Simulation summary

Calculations on the hafnium carbide HfC [P63mc] with PBE0@PBE yield a calculated direct band gap of 1.902 eV.
Calculations on LaIrSi3 [I4mm] (-3% biaxial strain in the (001) plane) with DFT-PBEsol yield a lowest q = 0 optical phonon frequency ν_opt (minus sign if imaginary) of 122.0 cm⁻¹.
Calculations on CuSe [P42/mmc] with MACE-MPA-0 (machine-learned potential) (remark: without LO-TO splitting) yield a highest Γ-point phonon frequency of 218 cm⁻¹. When CuSe (hexagonal CuSe, P63/mmc) is measured, the highest zone-centre phonon is 262 cm⁻¹ (powder, micro-Raman spectroscopy).
With DFT-PBE, we obtain for Na2Si2O5 [P4/mmm] a theoretical density of 3.377 g cm⁻³, a mean nearest-neighbour (NN) spacing of 1.888 Å, an a of 3.439 Å, a c of 7.572 Å and a mean bond length between the Si site and its 5 nearest neighbours of 1.745 Å. Experiment gives Na2Si2O5 (natrosilite (β), P21/c) a density of 2.51 g/cm³ (calculated from X-ray cell).
Calculations on Ag3VO4 [P-1] with DFT-PBEsol (remark: doubtful: it relaxed to a cell whose proportions differ from the given one's by over 8%) yield a m_h* (harmonic average over directions) of 1.092 m_0.
Calculations on the hafnium tungsten platinum silicide Hf2WPtSi4 [Pm] with DFT-PBE yield a formation energy from the elements of -0.46 eV atom⁻¹.
With DFT-PBE, we obtain for fluorite-type CoSi2 (at 12 GPa) a volume of 12.1 Å³ per atom. Measurements on CoSi2 (Fm-3m) at ambient pressure find a volume of 12.87 Å³/atom (diffraction).
With PET-MAD-S 1.6+D3(BJ) (machine-learned potential), we obtain for GaAlAsSb [R3m] (-2% biaxial strain in the (0001) plane) an energy relative to the unstrained structure of 8.930 meV atom⁻¹ and a ⟨σ_∥⟩ (tension positive) of -2.888 GPa.
With PBE+D3(BJ), we obtain for laitakarite (Bi4Se3) [R-3m] (+3% biaxial strain in the (11-20) plane, other dimensions held) a mean nearest-neighbour (NN) spacing of 2.980 Å, a shortest Se–X distance (X in the first shell) of 2.914 Å and a maximum first-shell bond length around selenium of 3.130 Å.
With AM05, we obtain for SrSbBr [Fdd2] a formation energy from the elements of -1.01 eV atom⁻¹.
With DFT-PBE, we obtain for α-TeVO4 [P21/c] (+1.5% uniaxial strain along [100]) a maximum first-shell bond length around vanadium of 2.085 Å and an average Poisson strain of -0.259 %.
Calculations on the tungsten molybdenum sulfide W3MoS8 [Pmm2] with HSE06@PBE yield a calculated electronic band gap of 1.31 eV. Measurements on Mo0.25W0.75S2 (alloy, P63/mmc) find an optical gap of 1.9 eV (1 layer, reflectance contrast at room temperature).